First-principles data

1. Cs2NaSbO4 in I-4, #82: hybrid DFT (HSE06) cell length a 6.441 angstrom, lattice parameter c 8.538 angstrom, mass density 4.449 g/cm^3, mean NN distance 2.245 angstrom, shortest bond length from O to its first coordination sphere 1.888 angstrom, maximum first-shell O–neighbour separation r_max 1.888 angstrom
2. La2Co4SiGeN2 in Amm2, spins ferromagnetic: DFT (PBEsol) cell length a 6.779 angstrom, b 3.778 angstrom, lattice parameter c 10.78 angstrom, mass density 7.723 g/cm^3, mean NN distance 2.071 angstrom
3. intermetallic Co2NiGa3 in P4/mmm, #123: DFT (r2SCAN) cell length a 2.777 angstrom, lattice parameter c 9.071 angstrom, mass density 9.156 g/cm^3, mean NN distance 2.472 angstrom, shortest bond length from Ga to its first coordination sphere 2.462 angstrom
4. intermetallic MnFe2Ni in P4/mmm, #123, +1.6% biaxial strain in the (001) plane: DFT (PBEsol) (remark: doubtful) cell length a 2.481 angstrom, lattice parameter c 6.929 angstrom, mass density 8.770 g/cm^3, mean NN distance 2.458 angstrom, shortest bond length from Fe to its first coordination sphere 2.450 angstrom, maximum first-shell Fe–neighbour separation r_max 2.482 angstrom
5. chromium bismuth telluride (CrBiTe2) in R-3m, #166, at 4.5 GPa: DFT (PBEsol) cell length a 3.576 angstrom, lattice parameter c 27.75 angstrom, mass density 8.367 g/cm^3, mean NN distance 2.712 angstrom, shortest bond length from Bi to its first coordination sphere 3.042 angstrom, maximum first-shell Bi–neighbour separation r_max 3.042 angstrom
6. intermetallic Cu2Co7Ni in P3m1, #156, at 20 GPa: DFT (PBEsol) cell length a 2.401 angstrom, lattice parameter c 19.61 angstrom, mass density 10.15 g/cm^3, mean NN distance 2.364 angstrom, average nearest-neighbor distance at the 12-coordinate Cu site 2.427 angstrom
7. barium bismuth aluminum oxide (BaBi2Al2O7) in R32, #155, -3% uniaxial strain along [0001]: hybrid DFT (HSE06) cell length a 5.553 angstrom, lattice parameter c 23.53 angstrom, mass density 5.717 g/cm^3, mean NN distance 1.884 angstrom, shortest bond length from Al to its first coordination sphere 1.726 angstrom, maximum first-shell Al–neighbour separation r_max 1.764 angstrom
8. intermetallic Mn3Co2Ni7 in Pmmm, #47, at 4 GPa: DFT (PBEsol) cell length a 3.443 angstrom, b 3.481 angstrom, lattice parameter c 10.45 angstrom, mass density 9.194 g/cm^3, mean NN distance 2.442 angstrom, shortest bond length from Mn to its first coordination sphere 2.433 angstrom
9. Sc2CoAs in Amm2, -2.4% biaxial strain in the (010) plane: DFT (r2SCAN) cell length a 3.792 angstrom, b 3.693 angstrom, lattice parameter c 9.683 angstrom, mass density 5.482 g/cm^3, mean NN distance 2.545 angstrom, shortest bond length from As to its first coordination sphere 2.429 angstrom
10. Si2Ge3 in R3m, #160: hybrid DFT (HSE06) cell length a 3.941 angstrom, lattice parameter c 48.21 angstrom, mass density 4.211 g/cm^3, mean NN distance 2.397 angstrom, shortest bond length from Ge to its first coordination sphere 2.402 angstrom, maximum first-shell Ge–neighbour separation r_max 2.459 angstrom
11. intermetallic HfTiIr4Zn2 in I-4m2, #119, -0.8% biaxial strain in the (001) plane: DFT (r2SCAN) cell length a 6.124 angstrom, lattice parameter c 12.65 angstrom, mass density 15.76 g/cm^3, mean NN distance 2.659 angstrom, shortest bond length from Zn to its first coordination sphere 2.642 angstrom, maximum first-shell Zn–neighbour separation r_max 3.237 angstrom
12. AuNbS3 in P21/m: r2SCAN+D3(BJ) cell length a 7.454 angstrom, b 3.284 angstrom, lattice parameter c 9.043 angstrom, mass density 6.088 g/cm^3, mean NN distance 2.361 angstrom, β (conventional cell) 107.9 °
13. cadmium mercury zinc sulfide (Cd2Hg3ZnS6) in Cm, #8, at 4 GPa: DFT (r2SCAN) cell length a 14.99 angstrom, b 4.017 angstrom, lattice parameter c 9.658 angstrom, mass density 6.426 g/cm^3, mean NN distance 2.437 angstrom, shortest bond length from Cd to its first coordination sphere 2.496 angstrom
14. In3Al2P4As in Imm2, #44: DFT (r2SCAN) cell length a 4.068 angstrom, b 4.079 angstrom, lattice parameter c 28.86 angstrom, mass density 4.142 g/cm^3, mean NN distance 2.462 angstrom
15. zirconium tantalum tungsten carbide (ZrTaW2C4) in C2/m, #12: DFT (r2SCAN) cell length a 10.43 angstrom, b 3.149 angstrom, lattice parameter c 5.521 angstrom, mass density 12.77 g/cm^3, mean NN distance 2.180 angstrom, β (conventional cell) 99.53 °
16. Ga4B2N4AsP in Cm, #8: DFT (r2SCAN) cell length a 5.717 angstrom, b 9.347 angstrom, lattice parameter c 5.716 angstrom, mass density 5.388 g/cm^3, mean NN distance 1.797 angstrom, β (conventional cell) 111.1 °
17. ZnWO4 in P2/c: hybrid DFT (HSE06) cell length a 4.704 angstrom, b 5.744 angstrom, lattice parameter c 4.930 angstrom, mass density 7.809 g/cm^3, mean NN distance 1.870 angstrom, β (conventional cell) 90.79 °; vs measured: a = 4.689 Å (single crystal, 293 K, single-crystal X-ray diffraction, on the paper's own axes), density 7.872 g/cm³ (sanmartinite (wolframite type), 298 K, X-ray density, X-ray diffraction)
18. TiWRu3Co2Ni in I2_12_12_1, #24, at 2 GPa: DFT (r2SCAN) cell length a 5.237 angstrom, b 5.238 angstrom, lattice parameter c 14.78 angstrom, mass density 11.65 g/cm^3, mean NN distance 2.561 angstrom, shortest bond length from Ru to its first coordination sphere 2.567 angstrom
19. barium lanthanum magnesium sulfide (BaLa2MgS5) in I4/mcm, #140, +2% uniaxial strain along [110]: DFT (r2SCAN) cell length a 8.083 angstrom, lattice parameter c 13.89 angstrom, mass density 4.389 g/cm^3, mean NN distance 2.657 angstrom, shortest bond length from Ba to its first coordination sphere 3.445 angstrom, maximum first-shell Ba–neighbour separation r_max 3.491 angstrom
20. Pr2Co3Ga9 in Cmcm: DFT (PBE) cell length a 12.91 angstrom, b 7.508 angstrom, lattice parameter c 9.641 angstrom
21. hafnium tin selenide (HfSnSe4) in P-3m1, #164, -1% biaxial strain in the (0001) plane: r2SCAN+D3(BJ) cell length a 3.747 angstrom, lattice parameter c 12.52 angstrom, mass density 6.689 g/cm^3, mean NN distance 2.677 angstrom, shortest bond length from Sn to its first coordination sphere 2.690 angstrom, maximum first-shell Sn–neighbour separation r_max 2.690 angstrom
22. MgHg5SeTe5 in P3m1, #156, -1.5% uniaxial strain along [1-100]: DFT (r2SCAN) cell length a 4.544 angstrom, lattice parameter c 22.49 angstrom, mass density 7.121 g/cm^3, mean NN distance 2.791 angstrom, shortest bond length from Mg to its first coordination sphere 2.685 angstrom, maximum first-shell Mg–neighbour separation r_max 2.812 angstrom
23. C6H7N3O3 in P2_1/c, #14, -0.8% biaxial strain in the (001) plane: r2SCAN+D3(BJ) cell length a 8.961 angstrom, b 11.13 angstrom, lattice parameter c 6.717 angstrom, mass density 1.683 g/cm^3, mean NN distance 1.131 angstrom, shortest bond length from N to its first coordination sphere 1.028 angstrom
24. tetragonal strontium nickel tungstate: DFT (r2SCAN) cell length a 5.556 angstrom, lattice parameter c 7.954 angstrom, mass density 6.950 g/cm^3, mean NN distance 2.073 angstrom, shortest bond length from O to its first coordination sphere 1.922 angstrom, maximum first-shell O–neighbour separation r_max 2.051 angstrom; vs measured: a = 5.56, c = 7.917 Å (300 K, neutron powder diffraction); Sr2NiWO6 (tetragonal double perovskite, I4/m): density 6.97 g/cm³ (powder, nanostructure, 292 K, X-ray density, nanocrystalline, 49 nm crystallites, XRD Rietveld refinement)